Simulation summary

With DFT (PBEsol), we obtain for monoclinic Fe2Pd2Ni3 (C2/m, No. 12) a net moment of 1.17 μB/atom.
Calculations on orthorhombic TaMoIr2Co4 (Cmmm, No. 65) (-0.75% uniaxial strain along [001]) with DFT (PBEsol) (remark: doubtful) yield a net moment of 0.06 μB/atom.
With MVS, we obtain for cubic MnIrCoSn (F-43m, No. 216) a net moment of 1.28 μB/atom.
With DFT-LDA, we obtain for PuSb (P63/mmc) a net moment of 2.50 μB/atom. Experimentally, PuSb (Fm-3m) has a saturation moment per atom of 0.335 μB (magnetization along the easy [100] axis).
With DFT (PBEsol), we obtain for trigonal Ni4Cu5Ru3 (P3m1, No. 156) a net moment of 0.48 μB/atom.
With r2SCAN meta-GGA, we obtain for hexagonal TiRu6Ge6 (P6/mmm, No. 191) (on the lattice of TiCo6Ge6) a net moment of 0.11 μB/atom.
With rev-vdW-DF2+SOC, we obtain for cubic VNi (Pm-3m, No. 221) a net moment of 0.61 μB/atom.
With rMS-RPBEl, we obtain for tetragonal CoRhAu (P4/nmm, No. 129) a net moment of 0.77 μB/atom.
Calculations on BaLa2FeO6 (R-3) with r2SCAN meta-GGA (remark: doubtful) yield a net moment of 0.20 μB/atom.
Calculations on trigonal HgMn3Se3Te (P3m1, No. 156) with HSE06 hybrid DFT (remark: not the ground state) yield a net moment of 1.88 μB/atom.
With M06-SX, we obtain for tetrataenite (NiFe) a net moment of 1.88 μB/atom. As measured, Fe0.5Ni0.5 (alloy, Fm-3m) has a saturation moment per atom of 1.69 μB (experimental value quoted from Swartzendruber et al.).
With r2SCAN meta-GGA, we obtain for Cr5Te4 (I4/m) (on the lattice of Ti5Te4) (remark: doubtful) a net moment of 1.14 μB/atom.
Calculations on orthorhombic Ru2Co3Rh (Pmm2, No. 25) with r2SCAN meta-GGA (remark: doubtful: two programs disagree under PBEsol) yield a net moment of 1.17 μB/atom.
Calculations on cubic WCo7 (Fm-3m, No. 225) (on the lattice of WCu7) with OFR2 yield a net moment of 1.06 μB/atom.
Calculations on tetragonal Ru5CoAl4 (P4/mmm, No. 123) with DFT (PBEsol) yield a net moment of 0.15 μB/atom.
With DFT (PBEsol), we obtain for monoclinic FePt2Ni (P2/m, No. 10) a net moment of 1.07 μB/atom.
With r2SCAN meta-GGA, we obtain for monoclinic Ca2MnBiO6 (C2/m, No. 12) a net moment of 0.32 μB/atom.
Calculations on Mn5HgSe3Te3 (P3m1) with r2SCAN meta-GGA yield a net moment of 2.08 μB/atom.
Calculations on Ti2CrCN2 (Fmm2) (at 4 GPa) with HSE06 hybrid DFT yield a net moment of 0.00 μB/atom.
Calculations on monoclinic Mn3FeB3C (Pm, No. 6) (+2.4% biaxial strain in the (001) plane, other dimensions held) with DFT (PBEsol) yield a net moment of 0.80 μB/atom.
With vdW-DF2, we obtain for Y2V2O7 (Fd-3m) (+2.25% biaxial strain in the (111) plane) a net moment of 0.18 μB/atom.
With r2SCAN meta-GGA, we obtain for orthorhombic CoAl2SO8 (Cmmm, No. 65) (+1.6% biaxial strain in the (001) plane, other dimensions held) a net moment of 0.08 μB/atom.
With DFT (PBEsol), we obtain for tetragonal Zr2FeIr2CoAl2 (P-4m2, No. 115) (+0.5% uniaxial strain along [001]) a net moment of 0.09 μB/atom.
Calculations on hexagonal MnRuGe (P63/mmc, No. 194) (on the lattice of MnCoGe) with DFT-LDA yield a net moment of 0.76 μB/atom.
Calculations on tetragonal CaMnIrGe2 (I-4m2, No. 119) with DFT (PBEsol) yield a net moment of 0.51 μB/atom.
Calculations on BaVMnP2 (I-4m2) with r2SCAN meta-GGA (remark: doubtful) yield a net moment of 0.40 μB/atom.
Calculations on Fe3Co4Sn (P4/mmm) with AM05 yield a net moment of 1.75 μB/atom.
With DFT (PBEsol), we obtain for tetragonal Cd5CrNi2O8 (P4/mmm, No. 123) a net moment of 0.38 μB/atom.
Calculations on orthorhombic CaMn2O3 (Cmmm, No. 65) with DFT (PBEsol) yield a net moment of 1.10 μB/atom.
With DFT (PBEsol), we obtain for tetragonal MnNiGa2 (P4/mmm, No. 123) a net moment of 0.52 μB/atom.
With DFT (PBEsol), we obtain for tetragonal MnAg3Se4 (I-42m, No. 121) (spins alternating (110) planes) a net moment of 0.00 μB/atom.
Calculations on FeSbO4 (I41md) (+1.2% biaxial strain in the (001) plane) with DFT (PBEsol) yield a net moment of 0.00 μB/atom.